First-principles data

Q: What does MACE-MPA-0 (machine-learned potential) give for RuNiAl2 (P4/mmm) (shear strain of +3% between the [100] and [001] directions) (remark: without LO-TO splitting)?
A: The top zone-centre optical mode is 377 cm⁻¹.

Task: estimate the PBE+D3(BJ) result for Cu2In5 (I4/mmm) (at 2 GPa).
Answer: N(E) within ~0.2 eV of EF 0.414 states/eV per atom

Task: estimate the PBEsol result for YFe3 (R-3m) ((0001) plane strained biaxially by -1%).
Answer: volume 14.0 Å^3/atom

Task: estimate the WC result for W2RuPt (Pmm2) (remark: doubtful: it includes the strain energy of another functional's geometry).
Answer: E_form -0.12 eV/atom

Task: estimate the PBEsol result for Mn2CoCuSb2 (P-4m2) ((100) plane strained biaxially by +1.5%).
Answer: N(E) within ~0.2 eV of EF 0.288 states/eV per atom, spin polarisation in the vicinity of the Fermi level 90.21 %, maximum atom-resolved spin moment 3.612 μ_B, strain energy 4.121 meV per atom and average in-plane stress (tensile positive) 2.659 GPa

Q: What does rigid-ion Morse (force field) give for MgZn2O3 (P3m1) (ordered P3m1 structure with 17% unlike-atom pairs)?
A: The E − E(P63mc ordering) is 0.165 meV per atom.

Task: estimate the r2SCAN result for Na4SeSO8 (F222) (uniaxial strain ε = -3.6% along [100]) (remark: doubtful).
Answer: harmonic mean of the directional hole effective masses 4.755 m_0

Q: What does WC give for tungsten triselenide (WSe3) (Pm-3m) (remark: doubtful)?
A: The ⟨vF⟩ is 5.572 10⁵ m/s.

Q: What does PW91 give for ZrVSe4 (Pc) ((001) plane strained biaxially by +1.6%)?
A: The magnetic moment per atom is 0.18 Bohr magnetons per atom.

Q: What does PBE give for SrGeS3 (R32)?
A: The E_form is -0.75 eV/atom.

Task: estimate the PBE+D3(BJ) result for 2H-WSSe (P63mc).
Answer: K0 62 GPa

Q: What does PBEsol give for BaPbHfZrO6 (Pmmm) (+3% biaxial strain in the (001) plane, other dimensions held)?
A: The strain energy is 28.87 meV per atom and the average in-plane stress (tensile positive) is 10.31 GPa.

Task: estimate the r²SCAN+SOC result for In6As (R-3m) (remark: doubtful: it includes the strain energy of another functional's geometry).
Answer: E_form 0.05 eV/atom

Task: estimate the PBEsol result for GaAsP2Se6 (P21) ((100) plane strained biaxially by -2%).
Answer: volume 23.0 Å^3/atom

Q: What does LDA give for MgZnSSe (P4/mmm)?
A: The E_form is -0.96 eV/atom.

Q: What does PBEsol give for Na3SbAs2Cl2 (Fmm2)?
A: The E_form is -0.67 eV/atom.

Task: estimate the optB88-vdW result for ordered Sn0.625Si0.375 (Cm) (shear strain of +0.75% between the [010] and [001] directions).
Answer: strain energy 0.152 meV per atom and tangential stress 0.219 GPa

In experiments on Cs3Sb2Cl9 (orthorhombic beta phase, Pnma), the optical gap is 2.98 eV (UV-vis diffuse reflectance).
Task: estimate the HSE06@PBE result for trigonal caesium antimony chloride (P321).
Answer: computed Eg (direct) 2.973 eV

Task: estimate the PET-OMat-S (machine-learned potential) result for LiScN2I2 (P21/c).
Answer: E_form -0.80 eV/atom

Q: What does rSCAN give for ZrHfNbN3 (Imm2)?
A: The N(E) within ~0.2 eV of EF is 0.308 states/eV per atom.

Q: What does PBE give for B2 AuLi (remark: doubtful)?
A: The ⟨vF⟩ is 9.081 10⁵ m/s.

Task: estimate the PBEsol result for cubic perovskite calcium hafnium oxide (Pm-3m) (remark: doubtful).
Answer: harmonic mean of the directional hole effective masses 1.313 m_0

Measurements on YAl3 (P63/mmc) find a = 6.276, c = 4.582 Å (Ni3Sn type, single crystal, X-ray diffraction). Measurements on YAl3 (phase not stated) find a density of 3.613 g/cm³ (X-ray density).
Q: What does PBEsol give for D019 YAl3 (P63/mmc)?
A: The lattice parameter a is 6.230 Å, the length of lattice vector c is 4.565 Å, the ρ_calc is 3.675 g cm⁻³ and the ⟨dNN⟩ is 2.828 Å.

Q: What does LDA give for a 2D sheet of molybdenum(IV) sulfide (MoS2)?
A: The lattice parameter a is 3.116 Å, the ⟨dNN⟩ is 2.375 Å, the geometric thickness (center to center of the outermost atoms) is 3.103 Å, the shortest Mo–X distance (X in the first shell) is 2.375 Å and the first-shell Mo bond distance (max.) is 2.375 Å.

Task: estimate the PBE+D3(BJ) result for ZrPtS2Se2 (P2/m).
Answer: ρ_calc 6.609 g cm⁻³, ⟨dNN⟩ 2.496 Å, lattice parameter a 5.888 Å, b lattice parameter 3.684 Å, length of lattice vector c 5.924 Å and angle between the a and c axes of the conventional cell 96.36 degrees

Task: estimate the PBEsol+D3(BJ) result for In3GaSe2S2 (R3m) (+0.8% biaxial strain in the (0001) plane).
Answer: computed band gap 0.39 eV

Task: estimate the PBEsol result for a sheet of HfSnSe2Te2 (-0.5% biaxial strain in its plane).
Answer: ⟨dNN⟩ 2.723 Å, geometric thickness (center to center of the outermost atoms) 3.418 Å, shortest Te–X distance (X in the first shell) 2.900 Å and first-shell Te bond distance (max.) 2.945 Å

Q: What does LDA give for MoSeTe (P3m1) ((0001) plane strained biaxially by -0.75%)?
A: The computed band gap is 0.28 eV.

Task: estimate the LDA result for AlPN2 (P-6m2) (fixed AlBN2 cell).
Answer: N(E) within ~0.2 eV of EF 0.328 states/eV per atom and ⟨vF⟩ 6.914 10⁵ m/s

Task: estimate the PBE+D3 result for NaIn2 (I4/mmm).
Answer: E_form -0.17 eV/atom

Task: estimate the LDA result for RbGaSiO4 (P63) (on the lattice of RbAlSiO4) (remark: doubtful).
Answer: harmonic mean of the directional hole effective masses 2.569 m_0

Q: What does PBEsol give for RuCo (P3m1) (+2% equibiaxial strain in (0001), other strain components zero)?
A: The magnetic moment per atom is 0.58 Bohr magnetons per atom.